Simulation summary

In experiments on unstrained WBa2O5 (Pnma), the band gap is 3.9 eV (powder, UV-vis diffuse reflectance). According to PBEsol, orthorhombic WBa2O5 (space group Pnma, No. 62) (shear strain of +2.25% between the [001] and [100] directions) has a calculated E_g (direct) of 2.847 eV.
According to r²SCAN+SOC, SnZn4S3Se2 (space group Imm2) has a calculated E_g (direct) of 1.421 eV.
At the HSE06 level, tetragonal TaAlPb2O6 (space group P4/mmm, No. 123) (lattice parameters set to Pb2FeTaO6 values) shows a calculated E_g (direct) of 2.845 eV and a median optical transition energy E_med of 7.184 eV.
At the HSE06+D3 level, orthorhombic GeH3Cl (space group Cmc21, No. 36) shows a calculated E_g (direct) of 6.280 eV.
According to HISS, monoclinic C12H8AgN5O3 (space group C2, No. 5) (under 4 GPa pressure) has a calculated E_g (direct) of 3.443 eV.
At the HSE06 level, Y6WS12 (space group R-3) (-1.6% biaxial strain in the (0001) plane) shows a calculated E_g (direct) of 1.487 eV, an orientationally averaged effective hole mass (harmonic average) of 0.604 mₑ, a strain energy of 4.856 meV/atom and a mean in-plane stress σ_∥ (positive = tensile) of -2.052 GPa.
Experiment gives SnMgLi2Se4 (orthorhombic diamond-like, Pmn21) a band gap of 2.62 eV (powder, 300 K, UV-vis-NIR diffuse reflectance). At the r²SCAN level, tetragonal SnMgLi2Se4 (space group I-4, No. 82) shows a calculated E_g (direct) of 2.308 eV.
According to DSH, sanmartinite (WZnO4) (under 20 GPa pressure) has a calculated E_g (direct) of 5.265 eV.
According to HSE06, BaNiO3 (space group P63mc) has a calculated E_g (direct) of 3.213 eV.
At the r²SCAN+D3(BJ) level, ScInSe3 (space group R3m) shows a calculated E_g (direct) of 1.385 eV.
According to evGW0@r²SCAN, Ag2Al2S3Te (space group C2) has a calculated E_g (direct) of 2.916 eV.
According to DD-PBE0, tetragonal Al4GaAs2Sb3 (space group I-4m2, No. 119) (-1.5% (001) biaxial strain) has a calculated E_g (direct) of 1.466 eV.
At the HSEsol level, Na2ThSb2 (space group P-3m1) shows a calculated E_g (direct) of 1.521 eV, a G_VRH of 22.04 GPa, a VRH Young's modulus of 58.52 GPa, an elastic tensor component C11 of 87.28 GPa, an elastic tensor component C12 of 38.34 GPa and an elastic tensor component C13 of 44.76 GPa.
According to HSE06, monoclinic Zn2Cd2Se3Te (space group C2, No. 5) (-1% (001) biaxial strain) has a calculated E_g (direct) of 1.756 eV, a strain energy of 1.490 meV/atom and a mean in-plane stress σ_∥ (positive = tensile) of -0.764 GPa.
According to AM05, CuMgAlSe3 (space group Cm) has a calculated E_g (direct) of 0.797 eV.
According to SCAN0, tetragonal MnFrAs (space group P4/nmm, No. 129) has a calculated E_g (direct) of 0.980 eV and a largest atomic spin magnetic moment of 4.277 μ_B.
At the HSE06 level, monoclinic SnC2O4 (space group C2/c, No. 15) ((001) in-plane biaxial strain of -1.5%, no out-of-plane cell relaxation) shows a calculated E_g (direct) of 3.689 eV.
Experiment gives unstrained MgGeO3 (Pbca) an optical gap of 5.68 eV (polycrystal, 295 K, diffuse reflectance). At the RS-DDH level, post-perovskite MgGeO3 (+2% (100) biaxial strain) shows a calculated E_g (direct) of 5.200 eV and a median optical transition energy E_med of 13.26 eV.
At the PBEsol level, Ca2Ta2O7 (space group Fd-3m) shows a calculated E_g (direct) of 2.355 eV.
At the MS0 level, rhombohedral Al3Ga4As7 (space group R3, No. 146) shows a calculated E_g (direct) of 1.653 eV.
According to HSE06, rhombohedral TlSbF6 (space group R-3, No. 148) has a calculated E_g (direct) of 6.154 eV, a G_VRH of 5.80 GPa, a VRH Young's modulus of 14.80 GPa, an energy relative to the R-3m phase of -0.32 meV/atom, a polycrystalline longitudinal sound velocity of 1.907 km s⁻¹ and a polycrystalline transverse sound velocity of 1.062 km s⁻¹.
According to evGW0@PBEsol, monoclinic InSiTe3 (space group C2/m, No. 12) has a calculated E_g (direct) of 1.090 eV.
In the lab, unstrained GaAgTe2 (chalcopyrite, I-42d) shows a band gap of 1.32 eV (direct). At the LDA level, chalcopyrite GaAgTe2 (+0.5% (001) biaxial strain) shows a calculated E_g (direct) of 0.201 eV.
According to HSE06+D3(BJ), triclinic C7H9NO6S (space group P-1, No. 2) (under 0.5 GPa pressure) has a calculated E_g (direct) of 4.351 eV.